DFT results

Experimentally, MnO2 (rutile, P42/mnm) has an ordered moment of 2.34 μB (for Mn, neutron scattering). At the rSCAN level, MnO2 (P42nm) shows a hole effective mass (harmonic mean over directions) of 1.816 m_e and a maximum local spin moment of 2.727 μB. In experiments on Cd0.5Zn0.5Se (alloy, F-43m), the band gap is 2.1 eV (experimental value quoted from Adachi's 2009 compilation). At the DFT-PBEsol level, ordered Cd0.5Zn0.5Se (#160) shows a calculated energy gap of 0.5 eV.